Simulation summary

CdGa2PbAs4 (space group I-42m) was studied in MACE-MPA-0 (machine-learned potential), where its elastic stiffness constant C44 equals 22.05 GPa, its Voigt-Reuss-Hill Poisson ratio ν_VRH equals 0.344, its longitudinal wave velocity of the polycrystalline aggregate equals 3.526 km s⁻¹, its aggregate shear-wave velocity VS equals 1.720 km s⁻¹ and its Debye temperature derived from elastic moduli equals 190.9 K.

AlB2 (space group P6/mmm) was studied in PBEsol (remark: doubtful), where its elastic stiffness constant C44 equals 54.46 GPa.

SrCO3 (space group R3m) was studied in SevenNet-0 (machine-learned potential), where its elastic stiffness constant C44 equals 19.54 GPa, its Voigt-Reuss-Hill Poisson ratio ν_VRH equals 0.263, its longitudinal wave velocity of the polycrystalline aggregate equals 4.824 km s⁻¹, its aggregate shear-wave velocity VS equals 2.736 km s⁻¹ and its Debye temperature derived from elastic moduli equals 380.9 K. In the lab, SrCO3 (Pnma) shows a longitudinal speed of sound of 5.3 km/s (isotropic average from Brillouin elastic constants) and a transverse speed of sound of 2.8 km/s (isotropic average from Brillouin elastic constants).

Mg2PbSiSb4 (space group I-4) was studied in PET-OMat-S (machine-learned potential), where its elastic stiffness constant C44 equals 21.12 GPa, its Voigt-Reuss-Hill Poisson ratio ν_VRH equals 0.320, its longitudinal wave velocity of the polycrystalline aggregate equals 3.464 km s⁻¹, its aggregate shear-wave velocity VS equals 1.782 km s⁻¹ and its Debye temperature derived from elastic moduli equals 183.1 K.

Within MACE-MPA-0 (machine-learned potential), RhPt2Sn (space group P4/mmm) is found to have an elastic stiffness constant C44 of 77.63 GPa, a Voigt-Reuss-Hill Poisson ratio ν_VRH of 0.346, a longitudinal wave velocity of the polycrystalline aggregate of 4.293 km s⁻¹, an aggregate shear-wave velocity VS of 2.085 km s⁻¹ and a Debye temperature derived from elastic moduli of 275.4 K.

Within PBEsol, MgBeAsH (space group P3m1) is found to have an elastic stiffness constant C44 of 34.71 GPa, a Voigt-Reuss-Hill Poisson ratio ν_VRH of 0.266, a longitudinal wave velocity of the polycrystalline aggregate of 5.836 km s⁻¹, an aggregate shear-wave velocity VS of 3.298 km s⁻¹ and a Debye temperature derived from elastic moduli of 467.7 K.

In4PSb3 (space group R3m) was studied in PET-OMAD-S (machine-learned potential), where its elastic stiffness constant C44 equals 18.42 GPa, its Voigt-Reuss-Hill Poisson ratio ν_VRH equals 0.303, its empirically estimated Vickers hardness equals 3.097 GPa, its longitudinal wave velocity of the polycrystalline aggregate equals 3.627 km s⁻¹, its aggregate shear-wave velocity VS equals 1.927 km s⁻¹ and its Debye temperature derived from elastic moduli equals 201.6 K.

Within PET-OMAD-S (machine-learned potential), Ti4C2SbP (space group P-6m2) is found to have an elastic stiffness constant C44 of 125.4 GPa, a Voigt-Reuss-Hill Poisson ratio ν_VRH of 0.251, a longitudinal wave velocity of the polycrystalline aggregate of 7.183 km s⁻¹, an aggregate shear-wave velocity VS of 4.142 km s⁻¹ and a Debye temperature derived from elastic moduli of 577.5 K.